At the GGA-PBEsol level, ordered PdIn0.5Ga0.5 [Fm-3m] shows an average volume per atom of 15.9 Å³ per atom. According to HSE, YGa3N4 [R3m] has an average volume per atom of 12.9 Å³ per atom. At the SevenNet-0+D3(BJ) (machine-learned potential) level, zinc blende GaAs [F-43m] shows an average volume per atom of 22.9 Å³ per atom. Experiment gives it a volume of 22.59 Å³/atom (diffraction). At the SevenNet-0 (machine-learned potential) level, Li2CdGeS3Se [Cm] shows an average volume per atom of 22.6 Å³ per atom. According to PET-OMat-S (machine-learned potential), Ag2CdSiSSe3 [Cm] has an average volume per atom of 25.5 Å³ per atom. At the DFT-LDA level, RuCu3 [Pmmm] shows an average volume per atom of 11.6 Å³ per atom. According to PET-OMat-S (machine-learned potential), Ag2CuIn [I4/mmm] has an average volume per atom of 17.4 Å³ per atom. According to GGA-PBEsol, ScAgPtZn [F-43m] has an average volume per atom of 16.2 Å³ per atom. According to PET-MAD-S 1.6 (machine-learned potential), MgSrF2 [R-3m] has an average volume per atom of 18.1 Å³ per atom. At the r²SCAN level, MgZn2O3 [I-4m2] (at 5 GPa) shows an average volume per atom of 11.5 Å³ per atom. According to PET-MAD-S 1.6 (machine-learned potential), ordered Ba0.25Ca0.75Pb2 [R32] has an average volume per atom of 37.2 Å³ per atom. At the r²SCAN level, FrLiHgTeSe [C222_1] shows an average volume per atom of 32.6 Å³ per atom.